{"formula": "Cd4SeTe3", "sg": "P3m1", "xc": "SCAN", "calculated lowest direct bandgap [eV]": 0.671}
{"formula": "AgAlO2", "sg": "P63/mmc", "case": "+4.5% biaxial strain in the (0001) plane, other dimensions held", "xc": "GW (G0W0 from PBEsol)", "calculated lowest direct bandgap [eV]": 4.033}
{"formula": "Si-XII", "case": "biaxially strained by +0.5% in the (0001) plane", "experiment": "unstrained Si (phase not stated): smallest direct gap 3.45 eV (5 K, at Γ point)", "xc": "SCC-DFTB (tight binding)", "calculated lowest direct bandgap [eV]": 0.840}
{"formula": "Nb2O5", "sg": "P2_1/m", "case": "uniaxially strained by -1.2% along [100]", "experiment": "unstrained Nb2O5 (orthorhombic, Pbam): band gap 3.5 eV", "xc": "HSE06@PBE", "calculated lowest direct bandgap [eV]": 4.811}
{"formula": "ScInGa2O6", "sg": "P3m1", "case": "at 6 GPa", "xc": "GW (G0W0 from PBE)", "calculated lowest direct bandgap [eV]": 3.655}
{"formula": "Mg3HgZn2O6", "sg": "P3m1", "xc": "HSE03", "calculated lowest direct bandgap [eV]": 1.061}
{"formula": "B1 LiCl", "case": "+2% equibiaxial strain in (001), other strain components zero", "experiment": "unstrained LiCl (Fm-3m): band gap 9.33 eV", "xc": "r²SCAN+D3(BJ)", "calculated lowest direct bandgap [eV]": 7.395}
{"formula": "InB3P4", "sg": "P-43m", "xc": "PBEsol0", "calculated lowest direct bandgap [eV]": 1.257}
{"formula": "cubic PbHfO3", "case": "optimized from Pm-3m input geometry", "experiment": "PbHfO3 (perovskite, Pbam): band gap 3.4 eV (optical measurement)", "xc": "DFT-PBE", "calculated lowest direct bandgap [eV]": 2.431}
{"formula": "tetragonal perovskite SrHfO3", "experiment": "SrHfO3 (Pnma): band gap 6.1 eV (film, spectroscopic ellipsometry)", "xc": "HSE06@PBE", "calculated lowest direct bandgap [eV]": 6.006}
{"formula": "4H-GeC", "sg": "P6_3mc", "case": "initial structure: P63mc", "xc": "DFT (r2SCAN)", "calculated lowest direct bandgap [eV]": 3.469}
{"formula": "Cd5Pb3Te8", "sg": "Cm", "xc": "TASK", "calculated lowest direct bandgap [eV]": 2.039}
{"formula": "Ga2AlP3", "sg": "P3m1", "xc": "PBE0@PBE", "calculated lowest direct bandgap [eV]": 3.502}
{"formula": "WSSe", "sg": "P-3m1", "case": "biaxially strained by -2.4% in the (0001) plane", "experiment": "WSSe (alloy, P63/mmc): optical gap 1.77 eV (1 layer, micro-photoluminescence peak)", "xc": "HSE06@PBE", "calculated lowest direct bandgap [eV]": 2.481}
{"formula": "LaYAl2O6", "sg": "I-42m", "xc": "SCAN", "calculated lowest direct bandgap [eV]": 4.172}
{"formula": "MgTe", "sg": "F-43m", "experiment": "band gap 3.4 eV (zincblende, direct, low temperature)", "xc": "DFT-PBE", "calculated lowest direct bandgap [eV]": 2.582}